First-principles data

* B20 CoSi (space group P213): r2SCAN G_Hill 132.4 GPa, Young's modulus (Voigt–Reuss–Hill average) 336.8 GPa, second-order elastic constant C11 416.9 GPa, second-order elastic constant C12 159.9 GPa, second-order elastic constant C44 135.1 GPa, Poisson's ratio (Hill) 0.271; vs measured: C11 354.3 GPa (single crystal, 6.5 K, sound velocities), C12 133.2 GPa (single crystal, 6.5 K, sound velocities), C44 115.9 GPa (single crystal, 300 K)
* ordered Cd0.25Hg0.75S (space group #7): r2SCAN average volume per atom 26.0 Å^3/atom
* Hf4IrRh3As4 (space group #215): MN15-L electron effective mass m* 0.28 m_0
* Cs2Zn2SbP (space group #187), P-6m2-ordered, unlike-pair fraction 50%: AM05 (remark: doubtful: it includes the strain energy of another functional's geometry) ΔE relative to the P-6m2 ordered structure (0% unlike pairs) -31.67 meV atom⁻¹
* titanium diselenide (TiSe2) (space group #12): HSE06 D_calc 4.503 g cm⁻³, mean distance to the closest neighbouring atom 2.434 Å, cell length a 15.29 Å, b-axis lattice constant 5.003 Å, cell length c 8.267 Å, cell angle beta (conventional cell) 106.3 °; vs measured: TiSe2 (hexagonal, P-3m1): density 5.26 g/cm³
* MoCu (space group #51): LDA (remark: doubtful: it includes the strain energy of another functional's geometry) ΔHf 0.24 eV/atom
* beta-tin: r2SCAN cell length a 5.861 Å, cell length c 3.216 Å, D_calc 7.139 g cm⁻³, mean distance to the closest neighbouring atom 3.039 Å, shortest Sn–neighbor distance in the first coordination shell 3.039 Å, longest center-to-vertex distance in the Sn coordination polyhedron 3.216 Å; vs measured: a = 5.83, c = 3.18 Å (β), density 7.31 g/cm³ (white tin (tetragonal))
* indium(III) oxide (In2O3) (space group #12), (001) biaxial strain, ε = +3%: r2SCAN longest center-to-vertex distance in the In coordination polyhedron 2.831 Å, lattice strain Δd/d0 of the (001) planes -2.657 %
* SnCdS2 (space group #164), in the unit cell of SnHgS2: WC calculated bandgap 0.00 eV
* Sc3Zn (space group Pm-3m): PBEsol average DOS within approximately ±0.2 eV of the Fermi level 1.473 states/eV per atom, ⟨vF⟩ 1.743 10⁵ m/s, G_Hill 37.41 GPa, Young's modulus (Voigt–Reuss–Hill average) 93.95 GPa, second-order elastic constant C11 103.6 GPa, second-order elastic constant C12 44.29 GPa
* AgHg2GaSe2S2 (space group P1): PBEsol average volume per atom 25.0 Å^3/atom
* In3Al3P2As4 (space group #156), (0001) biaxial strain, ε = +0.75%: PBEsol+D3(BJ) calculated bandgap 0.67 eV